With Stillinger-Weber (force field), we obtain for trigonal S1 Zn1 in No. 156 (-1.2% biaxial strain parallel to (0001)) an average volume per atom of 20 Å^3/atom. In the lab, unstrained S1 Zn1 (8-layer polytype, P63mc) shows a volume of 19.71 Å³/atom (diffraction).
With GGA-PBEsol, we obtain for a 2D form of Mo1 Se2 (+1.5% equibiaxial in-plane strain) a lowest optical-branch frequency at the BZ center (negative for an imaginary mode) of 166.0 cm⁻¹.
Calculations on rhombohedral Bi2 S3 in No. 166 (-1% uniaxial strain parallel to [11-20]) with PBE+D3(BJ) yield a cell length c of 27.46 angstrom, a ρ of 6.743 g/cm3, an average nearest-neighbor distance of 2.772 angstrom, a smallest first-neighbour distance of sulfur of 2.725 angstrom, a distance from sulfur to the furthest atom in its first coordination sphere of 2.963 angstrom and a mean ε_trans of 0.327 %. In experiments on unstrained Bi2 S3 (orthorhombic, Pnma), the density is 6.78 g/cm³ (298 K).
With LDA, we obtain for Al2AsBi in R3m (remark: doubtful) a calculated Eg of 0.0 eV.
With HSE, we obtain for Pb3Hf2O7 in I4/mmm (at 1.5 GPa) a calculated Eg of 3.1 eV.
With SCAN, we obtain for orthorhombic As1 Ga1 In1 N1 in No. 25 (-1% biaxial strain parallel to (100)) a calculated Eg of 0.0 eV.
Calculations on rock-salt AgCl in Fm-3m (+1.5% biaxial strain in the (110) plane) with GGA-PBE yield a ρ of 5.360 g/cm3, an average nearest-neighbor distance of 2.794 angstrom, a smallest first-neighbour distance of silver of 2.794 angstrom, a distance from silver to the furthest atom in its first coordination sphere of 2.845 angstrom and a strain component in the direction normal to (110) of -2.136 %. Experimentally, unstrained AgCl (cerargyrite, Fm-3m) has a density of 5.56 g/cm³ (given as specific gravity).
Calculations on tetragonal Ba1 O6 Pb1 Zr2 in No. 123 with revPBE yield a calculated min. direct gap of 3.419 eV.
With GGA-PBE, we obtain for orthorhombic Co2 Ni1 Si2 Ti1 in No. 31 a N(E) within ~0.4 eV of EF of 0.801 states/eV per atom.
Calculations on Al2Cu in Immm with GGA-PBEsol yield a N(E) within ~0.2 eV of EF of 0.356 states/eV per atom.
Calculations on monoclinic O7 Sc2 Ti2 in No. 12 (uniaxial ε_[100] = +1.5%, ε⊥ = 0) with GGA-PBEsol yield an average nearest-neighbor distance of 1.878 angstrom, a smallest first-neighbour distance of scandium of 2.057 angstrom and a distance from scandium to the furthest atom in its first coordination sphere of 2.181 angstrom.
Calculations on a 2D form of Bi2 Se3 with PBE+D4 yield an average in-plane Young's modulus Y2D of 62.65 N/m.
Calculations on rhombohedral Ba2 O1 S1 in No. 166 (-1% biaxial strain parallel to (0001)) with rSCAN yield a calculated min. direct gap of 2.304 eV.
With PBE+U, we obtain for hexagonal Co1 Li3 Na3 O4 in No. 186 an average volume per atom of 11 Å^3/atom.
Calculations on rhombohedral Al3 In2 N7 Sc2 in No. 160 with SevenNet-0 (machine-learned potential) yield an average volume per atom of 11 Å^3/atom.
Calculations on tetragonal Hf1 O8 Zr3 in No. 123 (6 GPa) with r²SCAN yield a length of lattice vector a of 3.567 angstrom, a cell length c of 10.09 angstrom, a ρ of 7.505 g/cm3, an average nearest-neighbor distance of 2.183 angstrom, a smallest first-neighbour distance of hafnium of 2.179 angstrom and a distance from hafnium to the furthest atom in its first coordination sphere of 2.179 angstrom.
Calculations on Si3Ge2Sn in P3m1 (+1.5% uniaxial strain along [1-100]) with GGA-PBE yield a strain-induced change in total energy of 1.589 meV per atom and a longitudinal stress in uniaxial tension (+) or compression (−) of 1.552 GPa.
With GGA-PBE, we obtain for monoclinic Ge1 Pb3 in No. 12 (using the Sn3Ge cell parameters) a N(E) within ~0.2 eV of EF of 0.548 states/eV per atom.
Calculations on orthorhombic Hf1 O3 Sr1 in No. 74 (-1.5% biaxial strain parallel to (001)) with WC yield a calculated min. direct gap of 3.945 eV. In experiments on Hf1 O3 Sr1 (Pnma), the band gap is 6.1 eV (film, spectroscopic ellipsometry).
Calculations on cubic Mg2Ge with HSE yield a calculated min. direct gap of 1.606 eV. In the lab, Mg2Ge (Fm-3m) shows a smallest direct gap of 1.64 eV (antifluorite, E0 transition at k = 0, tentative assignment, electroreflectance).
Calculations on rhombohedral Cd5 S1 Se4 in No. 160 (+2% biaxial strain parallel to (001)) with MACE-MPA-0 (machine-learned potential) yield an average volume per atom of 30 Å^3/atom.
With GGA-PBE, we obtain for CrSn2 in Fddd (remark: not the ground state) a ρ of 8.065 g/cm3, an average nearest-neighbor distance of 2.777 angstrom, a length of lattice vector a of 5.443 angstrom, a b of 9.510 angstrom, a cell length c of 18.42 angstrom and a ⟨d⟩ from the Cr site to its 10 NNs of 2.798 angstrom. In experiments on it, a = 5.424, b = 9.428, c = 18.47 Å (diffraction, on the paper's own axes).
With r2SCAN+D4, we obtain for trigonal Ga1 In3 Se4 in No. 156 (+1% biaxial strain parallel to (0001)) a direction-averaged hole mass mh (harmonic mean) of 0.173 m0.
With GLLB-SC, we obtain for trigonal S5 Se3 Sn4 in No. 156 (+2.4% biaxial strain parallel to (0001)) a conduction-band effective mass of 0.37 m0.